Cu3Sn (P63/mmc) | r²SCAN | cell parameter a: 5.542 Å | unit-cell parameter c: 4.241 Å | mass density: 9.105 g/cm3 | mean NN distance: 2.612 Å | avg. distance from Sn to its 12 NNs: 2.750 Å [experimental value: Cu3Sn (orthorhombic Cu3Ti type, Pmmn): density 8.9 g/cm³]
wurtzite-derived Mg2PN3 | r²SCAN | cell parameter a: 9.712 Å | b lattice parameter: 5.645 Å | unit-cell parameter c: 4.692 Å | mass density: 3.140 g/cm3 | mean NN distance: 1.777 Å | avg. distance from Mg to its 4 NNs: 2.098 Å [experimental value: a = 9.759, b = 5.635, c = 4.743 Å (diffraction, on the paper's own axes)]
MnPtSe4 (C2/m) | r2SCAN+rVV10 | cell parameter a: 12.64 Å | b lattice parameter: 3.672 Å | unit-cell parameter c: 6.311 Å | mass density: 7.374 g/cm3 | mean NN distance: 2.505 Å | lattice parameter β (conventional cell): 119.5 deg
WBO4 (I-4) | r²SCAN (remark: doubtful) | cell parameter a: 5.526 Å